Formula	Symmetry	System	Theory	Remark	Result	experiment
CuMnTe₂	P3̄m1, No. 164	+4.5% [112̄0]/[0001] shear strain	LDA	-	total magnetic moment per atom 0.94 μ_B/atom	-
Pb2CoZnS4	P4/mmm	at 3 GPa	HSEsol	-	calculated Eg 0.00 eV	-
MnCu₂SiTe₄	I4̄2m, No. 121	under 4 GPa	GGA-PBEsol	-	DOS near EF (about ±0.2 eV) 0.193 states/eV per atom; spin polarization P close to the Fermi level -0.80 %; largest local magnetic moment (spin contribution) 3.906 μ_B	-
ordered Si₀.₆₂₅Ge₀.₃₇₅	P4̄3m, No. 215	-3% equibiaxial strain in (110), other strain components zero	GGA-PBEsol	-	avg. NN distance rNN 2.323 Å; shortest Ge–neighbor distance in the first coordination shell 2.338 Å; longest center-to-vertex distance in the Ge coordination polyhedron 2.356 Å	-
Pb₂NaRbI₆	P4/mmm, No. 123	-	SevenNet-l3i5 (machine-learned potential)	-	formation energy per atom -0.93 eV/atom	-
WTa	Cmmm, No. 65	-	r²SCAN+rVV10	-	mean atomic volume 16.7 Å³/atom	-
omega-titanium	-	-	GGA-PBEsol	-	in-plane ρ0 × λ (⊥ c) 13.15 10⁻¹⁶ Ω m²; ρλ figure of merit for c-axis transport 14.57 10⁻¹⁶ Ω m²; ΔE vs. HCP -13.84 meV atom⁻¹	-
Al4NAs3	Pmm2	-	PET-OMat-S (machine-learned potential)	-	mean atomic volume 19.5 Å³/atom	-
HfZr3Se8	P-3m1	+1.5% biaxial strain in the (0001) plane, other dimensions held	PBE+D3(BJ)	-	avg. NN distance rNN 2.686 Å; shortest Hf–neighbor distance in the first coordination shell 2.679 Å; longest center-to-vertex distance in the Hf coordination polyhedron 2.679 Å	-
AlGaSc₂O₆	Cm, No. 8	ε = -3% along [010], all other strain components zero	HSE	doubtful: the k-points may have missed a band edge, or a crossing of bands	calculated Eg 4.69 eV	-
NbSiC₂	P6₃mc, No. 186	-	MACE-MPA-0 (machine-learned potential)	-	lowest q = 0 optical phonon frequency ν_opt (minus sign if imaginary) 74.30 1/cm	-
cubic Laves phase Zn₂Mg	-	-	GGA-PBE	-	mean atomic volume 16.7 Å³/atom	Zn2Mg (P63/mmc): volume 16.23 Å³/atom (diffraction)
W₂Ta	Fmmm, No. 69	-0.75% isotropic strain within the (001) plane	SevenNet-0 (machine-learned potential)	-	lowest q = 0 optical phonon frequency ν_opt (minus sign if imaginary) 61.77 1/cm	-
rutile vanadium(IV) oxide	-	-	CHGNet 0.3.0 (machine-learned potential)	doubtful: it relaxed to a cell whose proportions differ from the given one's by over 8%	bulk modulus 208 GPa	VO2 (monoclinic M1, P21/c): bulk modulus 213 GPa (300 K, high-pressure powder XRD)
TaKO₂S	P4/mmm, No. 123	under 20 GPa	GLLB-SC	-	calculated smallest valence-to-conduction band gap at the same k-point 2.081 eV	-
ZrTiSi2	Pmn21	-4.5% uniaxial strain along [010], other dimensions held	r²SCAN	doubtful: the average over energy may be far from the value at the Fermi level itself, and can even change the other way	DOS near EF (about ±0.2 eV) 0.259 states/eV per atom	-